In experiments on KTaO3 (perovskite, Pm-3m), the formation enthalpy is -1408 kJ/mol (powder, calorimetry). DFT (PBE) gives KTaO3 (space group Cmcm) a formation energy from the elements of -2.49 eV atom⁻¹.

As measured, Ag2ZnGeS4 (phase not stated) has a formation enthalpy of -449.2 kJ/mol (298 K). r2SCAN meta-GGA gives stannite Ag2ZnGeS4 a formation energy from the elements of -0.46 eV atom⁻¹.

r2SCAN meta-GGA gives Sn<sub>2</sub>SiGe<sub>3</sub> (space group Cm) a formation energy from the elements of 0.06 eV atom⁻¹.

PBE+rVV10L gives WMo<sub>2</sub>VS<sub>8</sub> (space group Imm2) (remark: doubtful: it includes the strain energy of another functional's geometry) a formation energy from the elements of -0.94 eV atom⁻¹.

r²SCAN+D3(BJ) gives ordered InSe<sub>0.75</sub>S<sub>0.25</sub> (space group P-6m2) a formation energy from the elements of -0.68 eV atom⁻¹.

DFT-LDA predicts that BiInSTe2 (space group R3m) (remark: doubtful: it includes the strain energy of another functional's geometry) has a formation energy from the elements of -0.34 eV atom⁻¹.

PET-OMat-S (machine-learned potential) gives ellisite (Tl3AsS3) (space group R3m) a formation energy from the elements of -0.32 eV atom⁻¹.

MACE-MPA-0 (machine-learned potential) gives ordered Cd<sub>0.75</sub>Hg<sub>0.25</sub>Te (space group R3m) a formation energy from the elements of -0.42 eV atom⁻¹.